Simulation summary

DFT-PBEsol gives substitutional nitrogen on the oxygen site (next to 1 Cd, 3 Mg and 2 Zn) in Mg2CdZnO4 [C2/m] (doped with 12.5% nitrogen) (remark: doubtful) a total spin magnetic moment of the cell of 1 μB and a highest spin magnetic moment among all atomic sites of 0.379 μB.

optB88-vdW predicts that neutral lithium on the tantalum site in Li2TaNbO6 [R3] (supercell size: 40 atoms) has a total spin magnetic moment of the cell of 4 μB and a highest spin magnetic moment among all atomic sites of 0.897 μB.

DFT-PBE predicts that a two-dimensional (2D) nanosheet of CoCl2 has a net magnetization of 1.00 μB per atom.

DFT-PBE gives KSbSe2(001) surface [P2/c] (18.8 Å thick film) a VBM depth below vacuum of 4.82 eV.

HSE06@PBE predicts that α-quartz SiO2(0001) surface [P3_221] (9.1 Å thick film) has a VBM depth below vacuum of 9.76 eV. In experiments on SiO2 (amorphous), the ionisation energy is 9.4 eV.

DFT-r2SCAN predicts that the (11-20) surface of B2NP [P3m1] (8.7 Å film) has an electron affinity of 3.74 eV.

DFT-r2SCAN gives a slab cut parallel to the (10-10) plane of K2RhF6 (thickness ≈ 10 Å) a net magnetization of 0.11 μB per atom.

HSE06@PBE gives PtPdSe2S2(001) surface [P2_1/c] (8.4 Å thick film) an electron affinity of 4.68 eV.

DFT-r2SCAN gives the (010) surface of PtPdSi2 [Pmc21] (12.0 Å film) a workfunction of 4.81 eV.

DFT-PBE predicts that WPt3(100) surface [I4/mmm] (7.8 Å thick film) has a surface energy of 2.21 J/m2.

DFT-r2SCAN predicts that MoWPt4NiSi5 [Pm] has a volume of 14.7 A^3/atom.

SCAN gives Ga2TeSe [P6_3mc] (remark: doubtful) an effective mass of electrons of 0.13 m_0.

RPBE predicts that As substituting for O (next to 2 Hf) in Ba2HfZrO6 [P4/mmm] (1 in 18) (remark: doubtful) has a total spin magnetic moment of the cell of 0.500 μB and a highest spin magnetic moment among all atomic sites of 0.314 μB.

CHGNet 0.3.0 (machine-learned potential) predicts that layered hexagonal AlN [P6_3/mmc] has a volume of 9.9 A^3/atom. In the lab, AlN (P63mc) shows a volume of 10.43 Å³/atom (diffraction).

DFT (LDA) gives Sb substituting for Te (site 3 of 3) in Mg2Zn2SeTe3 [Pm] (under +2% of biaxial strain in the (001) plane ({0001} on the underlying hexagonal axes), 1 in 12) (remark: doubtful) a total spin magnetic moment of the cell of 0.179 μB and a highest spin magnetic moment among all atomic sites of 0.035 μB.

DFT-PBEsol gives aluminum at a substitutional site in hcp Cd [P6_3/mmc] (sublattice concentration 1/36) a density of states within about 0.4 eV of the Fermi energy of 0.239 states/eV per atom.

DFT-r2SCAN predicts that the neutral oxygen vacancy (next to 1 Al and 1 Si) in sillimanite (Al2SiO5) (supercell size: 32 atoms) has a mean outward displacement of first-shell atoms from the defect site of -0.274 Å and a displacement d_max of the most displaced host atom of 0.285 Å.

DFT-PBEsol predicts that a neutral Lu vacancy in SrLuCuS3 [Cmcm] (36-atom cell, from the pure elements) (remark: doubtful) has a formation energy E_f of 7.64 eV.

DFT-r2SCAN gives the neutral sulfur self-interstitial in MgCd2ZnS4 [Pm] ((001) biaxial strain ε = -1.2% ({10-10} in hexagonal indices), 32-atom cell, elemental reference states) (remark: doubtful: it includes the strain energy of another functional's geometry) a formation energy E_f of 1.13 eV.

DFT-r2SCAN predicts that hcp Lu(11-20) surface (8.6 Å thick film) has a computed E_g of 0.00 eV. Experimentally, bulk Lu (P63/mmc) has a band gap of 0 eV (a metal, no gap).

DFT (LDA) predicts that BiSbSTe2 [R3m] has a hole effective mass (harmonic mean over directions) of 0.118 m_0.

GLLB-SC predicts that the (001) surface of CsBSe3 [P21/c] (12.2 Å film) has a computed direct band gap of 3.068 eV.

DFT-r2SCAN gives a neutral N vacancy (site 3 of 6) in InAl5N6 [Cm] (36-atom cell) a total spin magnetic moment of the cell of 1 μB and a highest spin magnetic moment among all atomic sites of 0.099 μB.

SCAN predicts that substitutional manganese on the iron site in cubic Laves phase HfFe2 (doped with 25% manganese) has a density of states within about 0.4 eV of the Fermi energy of 0.596 states/eV per atom, a degree of spin polarisation around E_F of 4.09 %, a total spin magnetic moment of the cell of 7.175 μB and a highest spin magnetic moment among all atomic sites of 2.596 μB.

HSE06@PBE predicts that zinc blende InP(110) surface (6.2 Å thick film) has an electron affinity of 4.41 eV. Experimentally, the (110) surface of InP (F-43m) has an electron affinity of 4.38 eV (single crystal, (110) face, photoelectric threshold minus gap).

HSE06@PBE predicts that the (100) surface of Ba2CdAs2 [Cmc21] (9.1 Å film) has a computed E_g of 1.07 eV.

PET-OMat-S (machine-learned potential) gives zinc blende AlP(110) surface [F-43m] (7.8 Å thick film) a surface energy of 0.88 J/m2.

DFT-PBE gives NaLuO2 [I4_1/amd] (remark: doubtful) a unit-cell parameter c of 9.979 Å.

rev-vdW-DF2 gives Ge4SSe3 [Pm] a G_Hill of 19.62 GPa, a Hill-averaged Young's modulus of 48.03 GPa and a ν (Hill average) of 0.224.

DFT-PBE gives PdNiGe(001) surface [P4/nmm] (6.3 Å thick film) a mean distance to the closest neighbouring atom of 2.501 Å, a vertical distance between the film's topmost and bottommost nuclei of 4.132 Å and a shortest interatomic distance of 2.448 Å.

DFT-PBEsol predicts that Fe2PtPd(110) surface [Pmmm] (6.5 Å thick film) has a workfunction of 5.02 eV.

HSE03 gives SnGeTe2(010) surface [Cm] (8.6 Å thick film) a computed E_g of 0.75 eV.